Computed values

As measured, Cu2ZnSnSe4 (I-4) has a band gap of 1.0 eV. HISS predicts that stannite-type Cu₂ZnSnSe₄ has a theoretical smallest direct gap of 1.220 eV. BEEF-vdW gives Ta₆O (space group C2/m, No. 12) a volume of 16.6 Å³/atom. DFT (PBEsol) predicts that Mg₂Sc₆C (space group Fm-3m, No. 225) has a shear modulus (Hill average) of 27.61 GPa, a Young's modulus (Hill average) of 72.22 GPa, an elastic constant C11 of 74.34 GPa, an elastic constant C12 of 56.87 GPa, an elastic constant C44 of 56.64 GPa and a Poisson's ratio (Hill average) of 0.308. DFT (PBEsol) predicts that YZn₃Ni₂ (space group Cmmm, No. 65) has a formation energy of -0.37 eV/atom. rSCAN predicts that CaIr2O6 (space group P-31m) has a density of states within about 0.2 eV of the Fermi level of 0.507 states/eV per atom, a spin polarisation near the Fermi level of -90.68 % and a largest spin moment on one atom of 1.093 μB. PET-OMat-S (machine-learned potential) gives Ga₃AlN₄ (space group R3m, No. 160) (+1.6% axial strain along [11-20] at fixed cross-section) a lowest optical phonon at the zone centre (negative if imaginary) of 105.1 cm⁻¹. DFT (PBEsol) gives Ba₄MnZn₃Ge₄ (space group I-42m, No. 121) an elastic constant C13 of 21.24 GPa, an elastic constant C33 of 40.24 GPa, an elastic constant C44 of 18.86 GPa, a largest spin moment on one atom of 3.663 μB, a Poisson's ratio (Hill average) of 0.211 and a longitudinal speed of sound in a polycrystal of 3.239 km/s. r2SCAN-L gives SrPdZnAl₂ (space group I4mm, No. 107) a density of states within about 0.2 eV of the Fermi level of 0.512 states/eV per atom. DFT (PBEsol) gives Ca₂PdAu (space group Fm-3m, No. 225) a density of states within about 0.2 eV of the Fermi level of 0.467 states/eV per atom, a mean Fermi velocity of 6.876 10⁵ m/s, a Drude plasma energy (mean over directions) of 5.651 eV and a resistivity times mean free path, ρλ (mean over directions) of 12.06 10⁻¹⁶ Ω m². HSE06+D3(BJ) predicts that BSe (space group R-3m) (+1% biaxial strain in the (0001) plane) has a theoretical band gap of 2.56 eV. DFT (PBEsol) gives AlB2-type TaB2 (space group P6/mmm) an electrons' mean free path at 300 K of 6.629 nm. DFT (PBEsol) predicts that Al₂Se₅ (space group I4/m, No. 87) (+2% axial strain along [100] at fixed cross-section) has a static dielectric constant of 20.0. PBEsol+SOC gives Fe₂Ga (space group I4/mcm, No. 140) a density of states within about 0.2 eV of the Fermi level of 0.675 states/eV per atom, a largest spin moment on one atom of 2.415 μB and a largest orbital moment on one atom, in size of 0.079 μB. HSE06 hybrid DFT gives Ti₂InC (space group R3m, No. 160) (remark: without LO-TO splitting) a highest zone-center phonon frequency of 651 cm-1. DFT (PBEsol) predicts that PbSe2 (space group Pa-3) (-1.2% biaxial strain in the (111) plane) has a volume of 30.2 Å³/atom. MACE-MPA-0 (machine-learned potential) gives η-Ti₃N₂ (space group R-3m, No. 166) (pressure: 5 GPa) (remark: without LO-TO splitting) a highest zone-center phonon frequency of 553 cm-1. HISS gives NbW₃ (space group P4/mmm, No. 123) a lowest optical phonon at the zone centre (negative if imaginary) of 164.0 cm⁻¹. r2SCAN meta-GGA gives SrIn₂ (space group I4₁/amd, No. 141) a density of states within about 0.2 eV of the Fermi level of 0.540 states/eV per atom, a Drude plasma energy (mean over directions) of 3.872 eV, a Drude plasma energy (in the basal plane) of 4.214 eV, a Drude plasma energy (along c) of 3.073 eV, a resistivity times mean free path, ρλ (mean over directions) of 19.42 10⁻¹⁶ Ω m² and a resistivity times mean free path, ρλ (in the basal plane) of 16.39 10⁻¹⁶ Ω m². HSE06 hybrid DFT predicts that DyAu₃Ga₂ (space group P6/mmm, No. 191) has a theoretical band gap of 0.00 eV. HSE06 hybrid DFT predicts that Cs₂VF₄ (space group I4/mmm, No. 139) has a largest spin moment on one atom of 2.440 μB. r2SCAN meta-GGA gives KRb3Ag4Se4 (space group I4mm) (+3.6% shear strain between [001] and [110]) a lowest optical phonon at the zone centre (negative if imaginary) of 29.75 cm⁻¹. PET-OMat-S (machine-learned potential) predicts that PdPtTe₂ (space group Pmmm, No. 47) has a bulk modulus of 70 GPa. r2SCAN meta-GGA predicts that Ti₃SiN₂ (space group P6₃/mmc, No. 194) (using the Ti₃GeN₂ cell parameters) has a mean distance to the nearest neighbour of 2.204 Å and a mean distance from the Si site to its 12 nearest neighbours of 2.835 Å. Measurements on ZrO2 (P21/c) at ambient pressure find a band gap of 5.5 eV. HSEsol predicts that rutile-type ZrO₂ (pressure: 4 GPa) has a theoretical band gap of 5.28 eV.